Calculated properties

monoclinic WCu2Al8 (C2/m) by PET-MAD-S 1.6 (machine-learned potential) -> volume 14.6 Å^3/atom
orthorhombic ordered Rb0.5K0.5C (Pmm2) by PBEsol+D3 (remark: doubtful: it includes the strain energy of another functional's geometry) -> relative energy vs. Pmmn ordering 33.75 meV/atom
orthorhombic TiAl2 (Cmmm), +2.25% biaxial (100) strain at constant perpendicular cell length by r2SCAN -> average DOS within approximately ±0.2 eV of the Fermi level 0.409 states/eV per atom, energy difference ΔE with respect to the unstrained lattice 13.32 meV/atom, average in-plane stress (tensile positive) 5.726 GPa
orthorhombic InTaO4 (Cmcm) by PET-OMAD-S (machine-learned potential) -> volume 14.8 Å^3/atom; vs measured: InTaO4 (P2/c): volume = 11.98 Å³/atom (diffraction)
TaCoAg2Al4 (P4/mmm) by MS-PBEl -> average DOS within approximately ±0.2 eV of the Fermi level 0.351 states/eV per atom, electron spin polarization in an energy window around EF -25.73 %, maximum site-projected spin moment 1.590 Bohr magnetons
Fe4Pd4Ni (I4/mmm) by MACE-MPA-0 (machine-learned potential) -> G_VRH 61.64 GPa, E_Hill 163.9 GPa, second-order elastic constant C11 260.8 GPa, second-order elastic constant C12 92.60 GPa, second-order elastic constant C13 141.8 GPa, second-order elastic constant C33 179.3 GPa
cubic Zr3Ru (Pm-3n) by HSE06 -> calculated band gap Eg 0.00 eV
tetragonal Pd5Cu4 (I4/mmm), -1% equibiaxial strain in (100) by EAM (force field) -> energy difference ΔE with respect to the unstrained lattice 1.902 meV/atom, average in-plane stress (tensile positive) -2.233 GPa